{"compound": "Co4Al3Fe intermetallic", "space_group": "P4/mmm, no. 123", "system": "+3% isotropic strain within the (100) plane", "method": "PW91", "maximum spin magnetic moment on a single atom [Bohr magnetons]": 2.825}
{"compound": "spinel CdCr2S4", "space_group": "Fd-3m, no. 227", "system": "↑↓↑↓ spin stacking of (001) planes", "method": "GGA-PBEsol", "maximum spin magnetic moment on a single atom [Bohr magnetons]": 2.563, "expt.": "CdCr2S4 (normal cubic spinel, Fd-3m): ordered moment 3 μB (single crystal, for Cr, 2 K, SQUID magnetometry)"}
{"compound": "ZrCu3O4", "space_group": "P2/m", "system": "at 1.5 GPa", "method": "SCAN", "maximum spin magnetic moment on a single atom [Bohr magnetons]": 0.636}
{"compound": "iron nickel oxide (FeNiO3)", "space_group": "R-3, no. 148", "system": "+2% isotropic strain within the (10-10) plane", "method": "GGA-PBE", "maximum spin magnetic moment on a single atom [Bohr magnetons]": 2.874, "average of the two in-plane principal stresses (tension taken as positive) [GPa]": 2.179}
{"compound": "KFeF3", "space_group": "Pm-3m", "method": "PW91", "remark": "not the ground state", "maximum spin magnetic moment on a single atom [Bohr magnetons]": 3.474, "expt.": "ordered moment 4.4 μB (perovskite, for Fe, neutron diffraction)"}
{"compound": "magnesium copper zinc oxide (MgCuZn4O6)", "space_group": "P3m1, no. 156", "system": "+3% isotropic strain within the (0001) plane", "method": "GGA-PBE", "maximum spin magnetic moment on a single atom [Bohr magnetons]": 0.333, "ΔE vs. the undeformed cell [meV atom⁻¹]": 12.72, "average of the two in-plane principal stresses (tension taken as positive) [GPa]": 5.232}
{"compound": "BaMnGe2O7", "space_group": "Cmcm, no. 63", "method": "PBE+U", "maximum spin magnetic moment on a single atom [Bohr magnetons]": 2.750}
{"compound": "calcium titanium molybdenum oxide (Ca2TiMoO6)", "space_group": "I4/m, no. 87", "method": "GGA-PBE", "remark": "doubtful", "maximum spin magnetic moment on a single atom [Bohr magnetons]": 0.230}
{"compound": "La2RuAlO6", "space_group": "I4/m", "system": "+2.4% uniaxial strain along [001]", "method": "HSE03", "remark": "doubtful: the cells may be in different spin or electronic states, so their differences needn't come from the stated change", "maximum spin magnetic moment on a single atom [Bohr magnetons]": 0.634}
{"compound": "MnSe", "space_group": "R-3m", "method": "HSEsol", "maximum spin magnetic moment on a single atom [Bohr magnetons]": 4.387}
{"compound": "Sr2GaMnO5F", "space_group": "Pmmm, no. 47", "system": "under +3% shear between [100] and [001]", "method": "GGA-PBE", "remark": "not the ground state", "maximum spin magnetic moment on a single atom [Bohr magnetons]": 2.577}
{"compound": "titanium niobium oxide (TiNbO4)", "space_group": "P-4m2, no. 115", "system": "under 1.5 GPa", "method": "HSE06", "maximum spin magnetic moment on a single atom [Bohr magnetons]": 0.581}
{"compound": "TlVSi2O6", "space_group": "C2/c, no. 15", "method": "r²SCAN", "maximum spin magnetic moment on a single atom [Bohr magnetons]": 1.870}
{"compound": "H2FeO2", "system": "2D sheet, +1% equibiaxial in-plane strain", "method": "LDA", "maximum spin magnetic moment on a single atom [Bohr magnetons]": 3.586}
{"compound": "ilmenite-type SnMnO3", "space_group": "R-3", "method": "SCAN", "remark": "not the ground state", "maximum spin magnetic moment on a single atom [Bohr magnetons]": 4.526}
{"compound": "rubidium sodium nickel fluoride (RbNa2Ni2F7)", "space_group": "I4/mmm, no. 139", "method": "PBE+U", "maximum spin magnetic moment on a single atom [Bohr magnetons]": 1.820}
{"compound": "iron cobalt niobium oxide (FeCo2Nb2O8)", "space_group": "C2/c, no. 15", "method": "PBE+U", "maximum spin magnetic moment on a single atom [Bohr magnetons]": 3.750}
{"compound": "hafnium iron germanide (HfFe6Ge6)", "space_group": "P6/mmm, no. 191", "method": "GGA-PBE", "maximum spin magnetic moment on a single atom [Bohr magnetons]": 1.990, "expt.": "ordered moment 1.9 μB (for Fe, powder neutron diffraction at low temperature)"}
{"compound": "europium lutetium copper sulfide (EuLuCuS3)", "space_group": "Cmcm, no. 63", "method": "PBE+U", "maximum spin magnetic moment on a single atom [Bohr magnetons]": 6.730}
{"compound": "MnHI", "space_group": "P63/mmc, no. 194", "method": "GGA-PBEsol", "maximum spin magnetic moment on a single atom [Bohr magnetons]": 4.549}
{"compound": "cadmium manganese telluride (CdMnTe2)", "space_group": "R3m, no. 160", "system": "-1.5% [11-20] uniaxial strain", "method": "GGA-PBE", "remark": "not the ground state", "maximum spin magnetic moment on a single atom [Bohr magnetons]": 4.301, "ΔE vs. the undeformed cell [meV atom⁻¹]": 0.874, "uniaxial tensile stress (negative in compression) [GPa]": -0.542}
{"compound": "manganese sulfide (MnS)", "space_group": "R-3m, no. 166", "method": "r²SCAN", "maximum spin magnetic moment on a single atom [Bohr magnetons]": 4.268, "expt.": "MnS (α, Fm-3m): ordered moment 5 μB (for Mn, 4.2 K)"}
{"compound": "Mn2OTe", "space_group": "P3m1, no. 156", "method": "HSE06", "maximum spin magnetic moment on a single atom [Bohr magnetons]": 4.531}
{"compound": "Sr6Mn3SnO14", "space_group": "Amm2", "method": "r²SCAN", "maximum spin magnetic moment on a single atom [Bohr magnetons]": 2.870}
{"compound": "Ti3VO8", "space_group": "P-4m2", "system": "+3% uniaxial strain along [001], other dimensions held", "method": "GGA-PBE", "maximum spin magnetic moment on a single atom [Bohr magnetons]": 0.988, "ΔE vs. the undeformed cell [meV atom⁻¹]": 5.388, "uniaxial tensile stress (negative in compression) [GPa]": 5.130}
{"compound": "rubidium iron oxide (RbFeO2)", "space_group": "Pna21, no. 33", "method": "r²SCAN", "maximum spin magnetic moment on a single atom [Bohr magnetons]": 3.820, "expt.": "RbFeO2 (Pbca): ordered moment 3.925 μB (for Fe, neutron powder diffraction)"}
{"compound": "CrN", "space_group": "I4/mmm", "system": "+1.5% shear strain between [110] and [001]", "method": "GGA-PBEsol", "maximum spin magnetic moment on a single atom [Bohr magnetons]": 2.175, "ΔE vs. the undeformed cell [meV atom⁻¹]": 0.504, "shear stress σ_s [GPa]": 1.290, "expt.": "unstrained CrN (phase not stated): ordered moment 2.4 μB (for Cr, 77 K)"}
{"compound": "Sr2MnAs2O9", "space_group": "C2/c", "method": "PBE+U", "maximum spin magnetic moment on a single atom [Bohr magnetons]": 3.190}
{"compound": "vanadium cobalt germanide (VCo4Ge2)", "space_group": "P42/mnm, no. 136", "method": "GGA-PBE", "maximum spin magnetic moment on a single atom [Bohr magnetons]": 1.600}
{"compound": "strontium indium manganese oxide (SrInMnO4)", "space_group": "Pnma, no. 62", "method": "r²SCAN", "maximum spin magnetic moment on a single atom [Bohr magnetons]": 1.830}
{"compound": "NiClI", "space_group": "R3m, no. 160", "system": "under 4 GPa", "method": "PBE+D3(BJ)", "maximum spin magnetic moment on a single atom [Bohr magnetons]": 1.237}
{"compound": "strontium magnesium nickel oxide (SrMgNi4O8)", "space_group": "I-4m2, no. 119", "system": "ferromagnetic configuration", "method": "GGA-PBEsol", "maximum spin magnetic moment on a single atom [Bohr magnetons]": 0.665}